Simulation summary

According to EAM (force field), orthorhombic ZrTaWMoAl12 (Pmm2, No. 25) has a compression modulus of 91 GPa.
According to HSE06, the (100) surface of tetragonal BaAl2Te4 (I422, No. 97) (16.9 Å film) has a computed Eg of 2.4 eV.
According to PBEsol, the (010) surface of NiSi (Pmmn) (8.2 Å film) has a γ_surf of 1.9 J/m².
According to PBEsol, orthorhombic TaNb2WO8 (Cmm2, No. 35) has a lattice constant a of 6.945 Å, a unit-cell edge length b of 6.976 Å and a c lattice constant of 5.705 Å.
At the PBEsol level, a (001)-oriented film of AgCl (about 11 Å thick, with Na for the outermost Ag) shows an average nearest-neighbour interatomic distance of 2.724 Å, a thickness between the outermost atoms of 8.401 Å and a distance from a substituted site to the nearest host atom in the film of 2.727 Å.
At the PBE level, a sheet of Sb2Te3 shows a lattice constant a of 4.310 Å, an average nearest-neighbour interatomic distance of 3.053 Å, a thickness between the outermost atoms of 7.409 Å and an average distance d_avg from Sb to the 6 nearest atoms of 3.104 Å.
According to r2SCAN, a bismuth dopant on a lead site in altaite (PbTe) (1 in 16) (remark: doubtful) has an energy of substitution of 1.2 eV.
According to PBE0@PBE, trigonal ordered In0.5Al0.5Sb (P3m1, No. 156) has a computed direct gap Eg,dir of 1.578 eV.
At the PBE+D3 level, rock-salt RbBr (Fm-3m) shows a computed Eg of 4.4 eV. When it is measured, the band gap is 7.51 eV (NaCl structure).
According to r2SCAN, the (100) surface of orthorhombic TaWN2 (Imm2, No. 44) (7.2 Å film) has a work function of 4.7 eV.
At the PBEsol level, rhombohedral ordered Cd0.8Hg0.2S (R3m, No. 160) shows a harmonic mean of the directional hole effective masses of 0.207 mₑ, a modulus of rigidity (Hill average) of 17.14 GPa, a Young's modulus (Voigt–Reuss–Hill average) of 47.04 GPa, an elastic tensor component C11 of 90.55 GPa and an elastic tensor component C12 of 50.01 GPa.
According to PBEsol, a tellurium dopant on an iodine site in cubic Ca3PI3 (I4132, No. 214) (1 in 12) (remark: doubtful: the moment doesn't fit the electron count, so bands are partly filled on this k-mesh) has a computed largest energy gap near the Fermi level of 1.671 eV and a computed electronic gap between occupied and empty levels of 0.000 eV.
According to LAK, monoclinic Mg3STe2 (C2/m, No. 12) has a computed Eg of 0.9 eV.
At the PBEsol level, a germanium dopant on an arsenic site (next to 2 Al and 2 Ga) in tetragonal ordered Al0.5Ga0.5As (I-4m2, No. 119) (1 in 16) shows a lattice constant a of 8.029 Å, a c lattice constant of 11.44 Å, an average bond length at the dopant site (4 nearest neighbors) of 2.452 Å and a lattice volume change on a per-atom basis of 0.230 %.
At the PBE+D3(BJ) level, HfTaSe2Te2 (Pm) shows a lattice constant a of 6.336 Å, a unit-cell edge length b of 3.650 Å, a c lattice constant of 6.374 Å, a calculated density of 8.702 g/cm3, an average nearest-neighbour interatomic distance of 2.681 Å and an angle between the a and c axes of the conventional cell of 90.02 degrees.
According to HSEsol, the (11-20) surface of trigonal Al3PAs2 (P3m1, No. 156) (4.0 Å film) has an ionization potential of 6.3 eV.
According to PBE, rock-salt SrTe (Fm-3m) has a maximum zone-centre phonon frequency ω_max of the modelled cell of 118.7 cm⁻¹.
According to PBE, the (001) surface of karrooite (MgTi2O5) (Cmcm) (15.2 Å film) has a γ_surf of 1.1 J/m².
At the MACE-MPA-0 (machine-learned potential) level, a neutral Cu vacancy in Na2CuTiS4 (P-6m2) (32-atom cell, from the pure elements) shows a formation energy E_f of 0.8 eV.
According to PBE, monoclinic HfZrTiNi3Sn3 (Cm, No. 8) has a calculated density of 8.387 g/cm3, an average nearest-neighbour interatomic distance of 2.596 Å, a lattice constant a of 14.24 Å, a unit-cell edge length b of 4.296 Å, a c lattice constant of 6.081 Å and an angle between the a and c axes of the conventional cell of 115.3 degrees.
At the PBE level, a carbon dopant on a nitrogen site (site 1 of 2) in orthorhombic Li4H3ZnN3 (Imm2, No. 44) (8.33% C) shows a net spin magnetization integrated over the cell of 1 μB and a maximum spin magnetic moment on a single atom of 0.329 μB.
At the PBE level, cubic NiO (remark: not the ground state) shows a cell volume per atom of 9 Å3/atom. Experiment gives it a volume of 9.12 Å³/atom (diffraction).
According to HSE06@PBE, a sheet of bismuthinite (Bi2S3) (Pnma) (1 layer) has an electron affinity (EA) of 4.1 eV.
At the PET-OMat-S (machine-learned potential) level, L11 CoPt shows a cell volume per atom of 14 Å3/atom. In the lab, CoPt (P4/mmm) shows a volume of 13.34 Å³/atom (diffraction).